First-principles data

At the r2SCAN meta-GGA level, Cd3SSnTe3 (Cm) (keeping the Pb3SnTe3S lattice) (remark: doubtful) shows a harmonic average of the effective mass of holes over crystal directions of 0.562 m_e.
At the DFT (PBEsol) level, AgCs2Fr3PSb (R3m) shows a calculated band-gap energy of 0.59 eV.
According to rev-vdW-DF2, PtSSe (P3m1) (uniaxial strain ε = +0.5% along [11-20]) has an electronic density of states near the Fermi level (within about 0.4 eV) of 0.263 states/eV per atom, a strain energy E_s of 0.210 meV atom⁻¹ and a uniaxial stress σ (positive in tension) of 0.651 GPa.
According to DFT (PBEsol), Mg3N2OZn (P4/mmm) has a calculated minimum vertical band gap of 0.367 eV.
According to PET-OMat-S (machine-learned potential), WNi4 (I4/m) (+1.2% uniaxial strain along [110]) has a volume of 11.7 Å³ per atom. In the lab, unstrained WNi4 (I4/m) shows a volume of 11.67 Å³/atom (diffraction).
According to r2SCAN meta-GGA, CTa2Ti (Cmmm) has a ρ of 11.56 g/cm^3, a mean nearest-neighbor separation of 2.164 Å, a unit cell dimension a of 4.635 Å, a lattice parameter b of 8.660 Å, a c lattice constant of 3.019 Å and an average nearest-neighbor distance at the 2-coordinate Ti site of 2.317 Å.
According to PET-OMat-S (machine-learned potential), Hf2S7Sr3 (I4/mmm) (remark: without LO-TO splitting) has a highest Γ-point phonon frequency of 386 cm⁻¹.
At the DFT (PBEsol) level, MnCo2Ni (I-4m2) shows a magnetic moment of 0.93 μB/atom.
According to AM05, rock-salt HgS (Fm-3m) has an enthalpy of formation of -0.22 eV atom⁻¹. When HgS (α, P3121) is measured, the formation enthalpy is -58 kJ/mol.
At the PET-OMat-S (machine-learned potential) level, GaPtV (P63/mmc) (remark: not the ground state) shows an enthalpy of formation of -0.48 eV atom⁻¹.
At the r2SCAN meta-GGA level, IrRu4Ni3 (P2/m) shows an average nearest-neighbor distance at the 12-coordinate Ir site of 2.619 Å.
According to DFT (PBEsol), GeO4Ru (Cmmm) has an enthalpy of formation of -1.34 eV atom⁻¹.